MgK<sub>2</sub>H<sub>4</sub> (I4/mmm) | r2SCAN | V/N 19.6 Å3/atom
KNaPdTe2 (Pmmn) | r2SCAN | V/N 30.0 Å3/atom
Tc<sub>2</sub>Cu<sub>3</sub>LiO<sub>6</sub> (P-1) | r2SCAN+rVV10 | V/N 10.8 Å3/atom
InLaSrO<sub>4</sub> (C2/m) | r2SCAN | V/N 15.4 Å3/atom
Nb2WAu2 (I4/mmm) | r2SCAN | V/N 17.2 Å3/atom
V<sub>2</sub>Cs<sub>2</sub>HF<sub>5</sub> (Cmcm) | r2SCAN+U | V/N 16.5 Å3/atom
KBiSe2 (C2/c) | r2SCAN | V/N 33.7 Å3/atom [observed: KBiSe2 (R-3m): volume = 30.22 Å³/atom (298 K, diffraction)]
RhSbS (P2<sub>1</sub>3) | r2SCAN | V/N 18.6 Å3/atom
WTl<sub>4</sub>O<sub>5</sub> (I4) | r2SCAN | V/N 18.2 Å3/atom
SiBPO<sub>6</sub> (P1) | r2SCAN | V/N 10.5 Å3/atom
perovskite KMgF3 (Pm-3m) | r2SCAN0 | V/N 12.4 Å3/atom [observed: volume = 12.67 Å³/atom (diffraction)]
InMnCl<sub>3</sub> (Pm-3m) | r2SCAN+U+rVV10 | V/N 24.8 Å3/atom
BeLi<sub>2</sub>P<sub>4</sub>O<sub>12</sub> (C222<sub>1</sub>) | HSE06 | V/N 13.3 Å3/atom
CoVB<sub>2</sub> (Amm2) | r2SCAN | V/N 8.5 Å3/atom
Fe<sub>2</sub>Sr<sub>3</sub>O<sub>5</sub>Cl<sub>2</sub> (I4/mmm) | r2SCAN | V/N 15.5 Å3/atom [observed: volume = 15.40 Å³/atom (diffraction)]
CoRbO<sub>2</sub> (I-42d) | r2SCAN+U | V/N 16.8 Å3/atom
K4TiS4 (P-43m) | PBE | V/N 30.1 Å3/atom
NbO<sub>2</sub> (P2<sub>1</sub>/c) | PBE | V/N 10.9 Å3/atom [observed: NbO2 (I41/a): volume = 11.68 Å³/atom (diffraction)]
AlPt<sub>2</sub>Sc<sub>2</sub> (P4/mbm) | r2SCAN | V/N 18.2 Å3/atom
Bi2O2Te (I4/mmm) | r2SCAN+rVV10 | V/N 20.0 Å3/atom
NaSbSe<sub>2</sub> (P4<sub>1</sub>2<sub>1</sub>2) | r2SCAN+rVV10 | V/N 25.9 Å3/atom
Ag<sub>2</sub>KBr<sub>3</sub> (Immm) | r2SCAN+rVV10 | V/N 28.3 Å3/atom
double perovskite LuSr<sub>2</sub>SbO<sub>6</sub> (P2<sub>1</sub>/c) | r2SCAN | V/N 13.7 Å3/atom
CoFeSiO4 (Cmc21) | r2SCAN+U | V/N 10.3 Å3/atom
pyrochlore Cr<sub>2</sub>Y<sub>2</sub>O<sub>7</sub> | r2SCAN | V/N 11.1 Å3/atom
GdScBi (I4/mmm) | r2SCAN | V/N 27.8 Å3/atom
SnTe<sub>2</sub>O<sub>6</sub> (P2<sub>1</sub>/c) | PBE | V/N 19.0 Å3/atom
BiP<sub>8</sub>Cl<sub>3</sub> (Cm) | r2SCAN+rVV10 | V/N 26.2 Å3/atom
PtBa<sub>2</sub>O<sub>2</sub> (R-3m) | HSE06 | V/N 24.0 Å3/atom
Li4CrMn2P3 (P4/nmm) | r2SCAN | V/N 15.0 Å3/atom
LaAgAs2 (P21/m), no spin | r2SCAN | V/N 23.0 Å3/atom
Y<sub>2</sub>BaS<sub>4</sub> (Pnma) | HSE06 | V/N 25.7 Å3/atom